Computed values

When a (112)-oriented surface of Ba24RhSn7O40 (I-4, #82) is calculated with r2SCAN (remark: may be polar), the γ_surf is 0.6 J/m².
When a neutral Ni vacancy in CaNi2Si (P63/mmc) is calculated with LDA, the vacancy-induced Δμ_tot is 0.00 μ_B.
We ran r2SCAN on Zr5BN4 (Cmcm) and found that its net spin moment is 0.0 Bohr magnetons per atom.
We ran the study of a defect (r2SCAN, against HSE06's band edges, with one trapped carrier's self-interaction removed) on Mg on Zn's site in Ag2Zn(CO3)2 (R-3) and found that its defect formation energy (DFE) with EF at the center of the band gap, under defect-favoring growth conditions is -0.22 eV.
We ran r2SCAN on a (111)-oriented surface of NiInO3 (Pnma, #62) and found that its γ_surf is 1.5 J/m².
When CuAu-ordered In0.5Ga0.5P (P-4m2, #115) (start: r²SCAN, carriers: holes) is calculated with G₀W₀@r2SCAN, with spin-orbit coupling where it matters, averaged at 300 K, over all directions, the G₀W₀ mean hole effective mass mh* is 0.46 m0.
We ran r2SCAN+U on LaMn3Fe4O12 (Im-3, #204) and found that its density is 5.67 g/cm³ and its energy relative to competing phases is 8 meV/atom.
We ran r2SCAN on a neutral Ca vacancy in Ca6Pt5 (Immm, #71) and found that its vacancy-induced Δμ_tot is 0.00 μ_B.
We ran r2SCAN+rVV10 on CaPbSe2 (R-3m) and found that its net spin moment is 0.0 Bohr magnetons per atom.
We ran derived from HSE06, and from the study of doping limits (r2SCAN+rVV10, against HSE06's band edges) on zinc-blende CdTe (F-43m) and found that its width of the Fermi-level window between the doping limits is 2.09 eV.
When Cu2ZnGeS4 (I-42m) is measured, the band gap is 2.25 eV (stannite, 300 K, direct) and the density is 4.354 g/cm³ (stannite, 300 K, X-ray). When stannite Cu2ZnGeS4 (I-42m) is calculated with r2SCANh, the computed Eg (direct) is 1.53 eV, the density is 4.41 g/cm³ and the energy relative to competing phases is 5 meV/atom.
When Cu2CdSiSe4 (I-42m, #121) is calculated with r2SCAN+rVV10, the K0 is 71 GPa.
We ran r2SCAN on TiW2O8 (C2/m) (remark: relaxed again to a c axis 6% longer than its try's; without LO-TO splitting) and found that its highest Γ-point phonon frequency is 1035 cm-1.
When a (105)-oriented surface of Cr5B3 (I4/mcm, #140) (no spin) is calculated with r2SCAN, the γ_surf is 3.9 J/m².
We ran r2SCAN on Sr6BiFe(BO3)6 (R-3, #148) and found that its elastic shear modulus is 44 GPa and its Young's modulus is 113 GPa.
When the (221) surface of Pt5ZnAl2 (Cmmm) is calculated with RPBE, the γ_surf is 1.3 J/m².
When a (10-11)-oriented surface of Pt9Ag17As (R3m, #160) is calculated with r2SCAN, the γ_surf is 1.1 J/m².
When Sr3PbO4 (Pmn2_1, #31) is calculated with HSE06, the computed Eg (direct) is 3.42 eV.
We ran r2SCAN on rubidium trimolybdate (C2/c, #15) and found that its density is 3.88 g/cm³, its energy relative to competing phases is -6 meV/atom and its cohesive energy per atom is 5.33 eV/atom.
We ran r2SCAN+rVV10 on Sn4GeTe4Se (R3m, #160) and found that its volume is 30 Å³/atom.
We ran r2SCAN+U on a neutral O vacancy in LiVO(AsO4) (Pnma) and found that its vacancy-induced Δμ_tot is 0.00 μ_B.
When LaAlO3 (R-3c) is measured, the band gap is 5.6 eV (single crystal, optical measurement). We ran HSE06 on rhombohedral lanthanum aluminate and found that its computed Eg (direct) is 5.34 eV.
We ran LDA on a (102)-oriented surface of ScNbP (Pnma, #62) and found that its γ_surf is 2.2 J/m².
When a (011)-oriented surface of ZrCrMn (Pm, #6) is calculated with r2SCAN, the γ_surf is 2.0 J/m².